formula; symmetry; system; experiment; theory; V/N [A^3/atom]
Cd3PBrI2; Pm; -0.75% uniaxial deformation along [010]; -; CHGNet 0.3.0 (machine-learned potential); 37
In2NP; P3m1; -; -; BEEF-vdW; 21
In3GaSe2S2; Cm; at 6 GPa; -; rVV10; 22
InAlB2As4; Pmm2; -; -; PBEsol; 19
Rb3K3Te2F2; Fmmm; -; -; LDA; 29
Y2PtAu; Amm2; -; -; PBEsol; 22
InNbO4; F-43m; -; InNbO4 (P2/c): volume = 11.96 Å³/atom (diffraction); SCAN+rVV10; 29
Ti3RuRh2; P4/mmm; -; -; PBEsol; 14
Nb3Pd; Pm-3n; -; -; r2SCAN; 17
vacancy-ordered double perovskite Cs2ZrI6; -; -; -; BLYP; 52
CoNiAgIr; Pmm2; -1% uniaxial deformation along [010]; -; r2SCAN; 14
BeZnSnPbAs4; I-4; -; -; PET-OMat-S (machine-learned potential); 25
MgCuAl; Imma; at 10 GPa; -; vdW-DF2; 15
PtN2; Pa-3; -1.5% uniaxial deformation along [001]; -; PBEsol; 9
SrCo2Ge2; Fmmm; -; -; AM05; 17
KAg2SbSe4; I-42m; +1% isotropic strain within the (100) plane; -; PBEsol; 28
Hg2Mg3S3Te2; R3m; -; -; MACE-MPA-0 (machine-learned potential); 29
ZrMnCoSi; F-43m; -; -; MACE-MPA-0 (machine-learned potential); 13
BaCaGa; I4mm; -; -; r2SCAN; 36
Cu2CdGeTe4; I-42m; -0.8% uniaxial deformation along [001]; -; r2SCAN+D3(BJ)-ATM; 28
Ga5PAsSb3; Imm2; at 1 GPa; -; PBEsol+D3; 25
Se2Cl; C2/m; -; -; rVV10; 26
AlYPd2; P4/mmm; -; -; r2SCAN; 17
Tl2PtF6; Fm-3m; -; -; vdW-DF2; 19